Calculations on MnP-type NiSi (Pnma) with vdW-DF2 yield an a of 5.317 Å, a b-axis length of 3.416 Å and a unit-cell edge length c of 5.848 Å. In experiments on NiSi (Pnma), a = 5.182, b = 3.334, c = 5.619 Å (powder X-ray diffraction, on the paper's own axes).